With rigid-ion Morse (force field), we obtain for delafossite CuAlO2 in #166 a V/N of 10 Å^3/atom. In the lab, it shows a volume of 10.04 Å³/atom (diffraction).

With SevenNet-l3i5 (machine-learned potential), we obtain for GaAl4N5 in I4/m a bulk modulus B of 256 GPa.

Calculations on WMo3Se8 in #187 with optB86b-vdW yield a theoretical minimum direct band gap of 1.315 eV.

Calculations on Li4CuNBrCl in #44 (+0.5% equibiaxial strain in (010)) with PET-OMat-S+D3(BJ) (machine-learned potential) yield an energy relative to the unstrained structure of 0.363 meV atom⁻¹ and an average in-plane stress (σxx + σyy)/2 (tensile > 0) of 0.712 GPa.

With r2SCAN, we obtain for CdHg2Zn2Se5 in I-4m2 (+2% biaxial strain in the (001) plane) an energy relative to the unstrained structure of 3.303 meV atom⁻¹ and an average in-plane stress (σxx + σyy)/2 (tensile > 0) of 0.983 GPa.

Calculations on RaSr2Se3 in P-3m1 (-1% biaxial strain in the (11-20) plane) with r2SCAN yield a unit-cell parameter a of 4.536 Å, a unit-cell edge length c of 11.13 Å, a ρ of 5.298 g/cm3, an average distance from each atom to its closest neighbor of 3.169 Å, a d_min(Se–first shell) of 3.136 Å and a largest Se–ligand distance in the first coordination shell of 3.353 Å.

Calculations on In5P2As2Sb in #44 with r²SCAN+D4 (remark: doubtful: it includes the strain energy of another functional's geometry) yield a ΔHf of -0.3 eV atom⁻¹.

With EAM (force field), we obtain for PtAl7 in #2 a bulk modulus B of 101 GPa.

Calculations on PtS2 in #186 (+0.8% equibiaxial strain in (0001)) with r²SCANh yield a theoretical minimum direct band gap of 1.756 eV.

With M06-SX, we obtain for ZrPtSi in Pnma a theoretical VBM–CBM gap of 0.0 eV.

With LDA, we obtain for V6RuPd in #200 a ΔHf of -0.2 eV atom⁻¹.

Calculations on Ba2SH2 in #164 (4.5 GPa) with r²SCAN+D3(BJ) yield an ε(0) of 9.

Calculations on InWN3 in #161 with PBEsol yield an ε(0) of 40.

With evGW0@r²SCAN, we obtain for GaAlNSb in #9 a theoretical VBM–CBM gap of 1.3 eV.

With HISS, we obtain for In2Ga2AlAs5 in I-4m2 a theoretical minimum direct band gap of 1.543 eV.

Calculations on YTiSi in #129 with HSE06 yield a density of states within about 0.2 eV of the Fermi energy of 0.762 states/eV per atom.

With PET-OMat-S (machine-learned potential), we obtain for CrFeCoGa in #216 (in the unit cell of CrFeCoSi) (remark: without LO-TO splitting) a highest phonon wavenumber at q = 0 (without LO–TO splitting) of 296 1/cm.

With r2SCAN, we obtain for BaNaAuF6 in #5 a V/N of 17 Å^3/atom.

Calculations on Si7C in #115 (5 GPa) with HSE06 yield a V/N of 17 Å^3/atom.

Calculations on TaSi2 in #129 with r²SCAN+SOC yield a V/N of 15 Å^3/atom. Experimentally, TaSi2 (P6422) has a volume of 14.47 Å³/atom (diffraction).

With r²SCAN+D3(BJ), we obtain for Al3GaO4 in #1 (+1.2% [001] uniaxial strain) a ⟨ε∞⟩ of 3.899 and a mean long-wavelength refractive index of 1.975.

Calculations on Mg3GeSe4 in #121 with r2SCAN yield a lowest zone-center optical phonon frequency (negative if imaginary) of 58.82 1/cm, a ⟨ε∞⟩ of 5.561, a mean long-wavelength refractive index of 2.358 and a Δn (ne − no) of -0.061.

Calculations on SrB2SiS6 in #1 with PBEsol yield a θD from elastic constants of 393.0 K.

Calculations on ScTaO4 in Pnc2 with EV93 yield a theoretical minimum direct band gap of 3.946 eV.

Calculations on KS8 in I-4m2 with SevenNet-0 (machine-learned potential) (remark: doubtful: it relaxed to a cell whose proportions differ from the given one's by over 8%) yield a V/N of 33 Å^3/atom.

Calculations on Cs2O in #164 with r²SCAN+rVV10 yield a unit-cell parameter a of 4.127 Å, a unit-cell edge length c of 6.662 Å, a ρ of 4.762 g/cm3 and an average distance from each atom to its closest neighbor of 2.833 Å. Experiment gives Cs2O (R-3m) a density of 4.65 g/cm³.

Calculations on HfZrAl4 in #216 with MS-B86bl yield a V/N of 18 Å^3/atom.

Calculations on La3Ga2 in I4/mmm (+1.5% biaxial strain in the (001) plane) with r2SCAN yield a density of states within about 0.2 eV of the Fermi energy of 1.136 states/eV per atom, an energy relative to the unstrained structure of 2.163 meV atom⁻¹ and an average in-plane stress (σxx + σyy)/2 (tensile > 0) of 0.686 GPa.

With r2SCAN, we obtain for Rh2Co3 in #139 a density of states within about 0.4 eV of the Fermi energy of 1.096 states/eV per atom, a near-EF spin polarization of -38.75 % and a maximum site-projected spin moment of 2.006 μB.

With PET-OMat-S (machine-learned potential), we obtain for InAl2NAs2 in #156 (-1% equibiaxial strain in (0001)) a V/N of 20 Å^3/atom.

Calculations on Li2Sr2PAs in #187 (in the unit cell of Li2Ba2PAs) with LDA yield a theoretical minimum direct band gap of 0.873 eV.

Calculations on Ag2CdSnS2Se2 in #42 with HSE06 yield a V/N of 26 Å^3/atom.